Simulation summary

DFT-r2SCAN gives Al2GeTe (No. 122) an atomic volume of 26.7 Å³ per atom. r2SCAN+rVV10 gives YThAs2 (No. 166) an atomic volume of 25.7 Å³ per atom. DFT-r2SCAN predicts that Ni2Bi3 (No. 167) has an atomic volume of 22.2 Å³ per atom. DFT-r2SCAN predicts that CuHg2AlS4 (I-4) has an atomic volume of 21.8 Å³ per atom. DFT-r2SCAN predicts that CeRu4As12 (No. 204) has an atomic volume of 18.2 Å³ per atom. DFT-r2SCAN gives Y6Al2O (No. 225) an atomic volume of 24.3 Å³ per atom. DFT-HSE06 predicts that Ag2HgGeSe4 (Pmn21) has an atomic volume of 26.8 Å³ per atom. DFT-r2SCAN predicts that ZrNb2W (No. 225) has an atomic volume of 18.2 Å³ per atom. DFT-HSE06 gives Ca11Al14O32 (No. 5) an atomic volume of 15.2 Å³ per atom. DFT-HSE06 gives CdZn7O8 (P3m1) an atomic volume of 12.4 Å³ per atom. DFT-r2SCAN gives Sc4RuAl3 (No. 229) an atomic volume of 18.4 Å³ per atom. r2SCANh predicts that VSbO5 (No. 9) has an atomic volume of 13.8 Å³ per atom. DFT-r2SCAN gives Dy2HfS5 (No. 62) an atomic volume of 20.1 Å³ per atom. DFT-r2SCAN gives MgWF6 (R-3) an atomic volume of 13.3 Å³ per atom. r2SCAN+U gives FePtO4 (No. 109) an atomic volume of 10.7 Å³ per atom. DFT-HSE06 gives Zn2ScSbO6 (No. 146) an atomic volume of 11.1 Å³ per atom. DFT-HSE06 predicts that Zn3(AsO4)2 (No. 14) has an atomic volume of 13.5 Å³ per atom. Experiment gives it a volume of 13.25 Å³/atom (diffraction). DFT-r2SCAN gives Ta7W5 (No. 65) an atomic volume of 17.0 Å³ per atom. DFT-r2SCAN gives MoPd3 (No. 166) an atomic volume of 15.0 Å³ per atom. r2SCANh predicts that zincblende CdS (No. 216) has an atomic volume of 25.3 Å³ per atom. Measurements on it find a volume of 24.81 Å³/atom (diffraction). DFT-HSE06 predicts that Li2GaAlTe4 (No. 82) has an atomic volume of 30.0 Å³ per atom. r2SCAN+rVV10 gives RbSbS3 (P21) an atomic volume of 29.3 Å³ per atom. DFT-r2SCAN predicts that Suzuki-type Na6MgBr8 has an atomic volume of 27.5 Å³ per atom. r2SCAN+rVV10 gives TaCoSi (Pnma) an atomic volume of 12.9 Å³ per atom. HSE06+D3 predicts that HoHBr2 (No. 194) has an atomic volume of 20.8 Å³ per atom. DFT-r2SCAN gives Mg2GaAsN4 (No. 31) an atomic volume of 11.8 Å³ per atom. DFT-r2SCAN gives KSrBi2O6 (No. 121) an atomic volume of 15.0 Å³ per atom. r2SCAN+rVV10 predicts that MnGa2 (No. 2) has an atomic volume of 14.9 Å³ per atom. DFT-r2SCAN predicts that Ti6Zn5In (No. 71) has an atomic volume of 16.0 Å³ per atom. DFT-r2SCAN predicts that BeB2 (No. 63) has an atomic volume of 7.7 Å³ per atom. DFT-r2SCAN predicts that Zr2Zn3Al (No. 166) has an atomic volume of 16.8 Å³ per atom. r2SCAN+rVV10 predicts that Cd3BeS4 (No. 31) has an atomic volume of 21.8 Å³ per atom.